Computed values

Compound, Symmetry, Case, Method, Remark, Result, expt.
V6RuPd, Pm-3, -, hybrid DFT (HSE06), -, formation energy -0.30 eV per atom, -
orthorhombic Ir5Tl, #65, with the lattice vectors of Pt5Tl, DFT (PBEsol), without LO-TO splitting, maximum zone-center phonon frequency (no LO-TO splitting) 172 1/cm, -
triclinic ZnGa2STe2Se, #1, ε_biax = +0.8% in the (100) plane, DFT (r2SCAN), -, V/N 27.0 A^3/atom, -
orthorhombic Al6P5As, #21, +2.4% uniaxial strain parallel to [010], PET-MAD-S 1.6 (machine-learned potential), -, V/N 21.1 A^3/atom, -
BeGaAlSe4, I-4, -, DFT (PBEsol), -, directionally averaged hole effective mass (harmonic mean) 0.359 m_0; Hill-averaged shear modulus G_H 31.22 GPa; Young's modulus E in the Hill approximation 77.64 GPa; C11 75.60 GPa; C12 36.25 GPa, -
orthorhombic TiCoAl2, #65, -, DFT (r2SCAN), -, density of states within about 0.4 eV of the Fermi energy 0.676 states/eV per atom, -
monoclinic BaSr2Pb3S6, #12, -, PET-MAD-S 1.6 (machine-learned potential), -, formation energy -1.58 eV per atom, -
Hf5BN4, I4/m, at 1.5 GPa, DFT (r2SCAN), -, lattice constant a 7.248 Å; unit cell dimension c 4.557 Å; ρ 13.31 g/cm^3; nearest-neighbor distance averaged over all atoms 2.264 Å; shortest bond length from N to its first coordination sphere 2.260 Å; longest N bond length in the first coordination shell 2.311 Å, -
trigonal CrTiSiC3, #156, -, MACE-MPA-0 (machine-learned potential), -, V/N 11.2 A^3/atom, -
rhombohedral B2AsSb, #160, -, DFT (PBEsol), -, V/N 15.7 A^3/atom, -
hexagonal PdPtGe, #186, -, PBEsol+DMFT, -, largest long-lived d-shell local moment in the paramagnetic state 0.015 μB; largest instantaneous d-shell magnetic moment 0.741 μB; quasiparticle mass renormalisation 1.015, -
monoclinic LiAg2La3O6, #12, -, r2SCAN+D4, doubtful, directionally averaged hole effective mass (harmonic mean) 2.139 m_0, -
hexagonal RbYS2, #194, -, hybrid DFT (HSE06), -, "calculated direct gap E_g,dir 4.053 eV", -
tetragonal ZrTi3Cu4, #99, -, DFT (PBEsol), doubtful, e-ph coupling constant 0.309, -
orthorhombic Cu2ZnSiS4 (CZSiS), #31, pressure: 5 GPa, DFT (PBEsol), -, V/N 16.7 A^3/atom, "Cu2ZnSiS4 (Pmn21) at ambient pressure: volume = 18.26 Å³/atom (296 K, diffraction)"
tetragonal Zr2TiAg, #123, with the lattice vectors of Zr2TiCu, hybrid DFT (HSE06), -, calculated energy gap 0.00 eV, -
Pd10ZnHg, C2/m, -, DFT (r2SCAN), -, average nearest-neighbor distance around Zn (CN = 12) 2.742 Å; average nearest-neighbor distance around Hg (CN = 12) 2.816 Å, -
Ba2GaSbO6, Fm-3m, -, MACE-MPA-0+D3(BJ) (machine-learned potential), without LO-TO splitting, maximum zone-center phonon frequency (no LO-TO splitting) 692 1/cm, -
monoclinic Ga2InAsS3, #8, -, DFT (PBEsol), -, formation energy -0.52 eV per atom, -
trigonal Sc2O2Se, #164, -, rSCAN, -, electron effective mass m* 0.77 m_0, -
monoclinic MgLa2TiO6, #12, +2.4% uniaxial strain parallel to [001], DFT (r2SCAN), -, "lowest Γ-point phonon frequency excluding acoustic modes (imaginary reported as negative) 74.87 1/cm; relative permittivity ε_r (electronic contribution, averaged over directions) 4.861; zero-frequency electronic refractive index (directional average) 2.205", -
tetragonal LiGdPtGe2, #119, -, DFT (r2SCAN), -, net magnetization 1.43 μ_B/atom, -
LaAg2GeSi, I4mm, "+2.4% biaxial strain in the (001) plane, other dimensions held", DFT (PBEsol), -, lowest Γ-point phonon frequency excluding acoustic modes (imaginary reported as negative) 67.67 1/cm, -
rhombohedral AgNa2BiBr6, #146, -, DFT (PBEsol), -, directionally averaged hole effective mass (harmonic mean) 0.715 m_0; Hill-averaged shear modulus G_H 6.56 GPa; Young's modulus E in the Hill approximation 18.08 GPa; C11 32.74 GPa; C12 20.32 GPa, -
orthorhombic YPt, #63, -, DFT (r2SCAN), -, lattice constant a 3.786 Å; unit-cell edge length b 10.53 Å; unit cell dimension c 4.443 Å; ρ 10.65 g/cm^3; nearest-neighbor distance averaged over all atoms 2.884 Å, -
rhombohedral Sn4Se3Te, #166, ε_biax = +0.75% in the (0001) plane, DFT (r2SCAN), -, energy difference ΔE with respect to the unstrained lattice 0.764 meV/atom; average of the two in-plane principal stresses (tension taken as positive) 0.572 GPa, -
perovskite potassium zinc trifluoride, -, -, HSE06+BSE, -, binding energy of the first direct exciton 1.188 eV; E_X (lowest bright state) 6.884 eV; refractive index n at 589 nm with electron-hole interaction 1.562, refractive index = 1.53 (at 589 nm)
KAlSe2, I-42d, -, DFT (LDA), -, electron effective mass m* 0.24 m_0, -
rhombohedral BaSr3O3, #160, -, LAK, -, V/N 28.4 A^3/atom, -
trigonal Ta3TiN2, #156, -, HSEsol+SOC, -, calculated energy gap 0.00 eV, -
Ca2HfZrAs4, P2/m, -, MS-PBEl, -, V/N 23.2 A^3/atom, -
monoclinic CuAlS2 (copper aluminium disulphide), #5, -, PBE0, -, "calculated direct gap E_g,dir 4.131 eV", "CuAlS2 (chalcopyrite, I-42d): band gap = 3.5 eV"